How well do first-principles methods describe LiBeAs (P4/nmm)?

Lattice constant c: calculated: GGA-PBE 6.214 Å; GGA-PBEsol 6.155 Å; LDA 6.069 Å; r²SCAN 6.182 Å | lab: 6.219 Å (diffraction)